In experiments on Sn (β, I41/amd), the work function is 4.39 eV (photoelectric threshold). Within r²SCAN, a (110) slab of Sn (space group Pa-3) (film thickness 8.5 Å) (remark: doubtful: the cells may differ in a second way, such as a distortion that only some of them made, so their differences needn't come from the stated change) is found to have an electron work function of 4.21 eV. A (110) slab of Hf2ZnIn (space group P4/mmm) (film thickness 10.7 Å) was studied in r2SCAN+SOC, where its electron work function equals 4.06 eV. Within r²SCAN, a (001) slab of RhGe (space group Pnma) (film thickness 9.7 Å) is found to have an electron work function of 4.59 eV. Within DFT-LDA, a (11-20) slab of TiAgIn (space group P6_3/mmc) (film thickness 7.0 Å) is found to have an electron work function of 4.76 eV. Within GGA-PBEsol, a (100) slab of Sc2Ru3Al (space group Cmmm) (film thickness 6.5 Å) is found to have an electron work function of 4.42 eV. Experimentally, Ru (P63/mmc) has a work function of 5.4 eV ((0001) face). A (0001) slab of Ru (space group R-3m) (film thickness 17.1 Å) was studied in OFR2, where its electron work function equals 4.98 eV. A film with its surfaces parallel to the (100) planes of Pd4Au4Ag (thickness t ≈ 8 Å (ordered-cell indices), Li substitution at the outermost Au sites) was studied in r²SCAN, where its electron work function equals 3.60 eV. A (100) slab of Ca2AlF8 (space group C2/m) (film thickness 13.1 Å) was studied in GGA-PBEsol, where its electron work function equals 7.52 eV.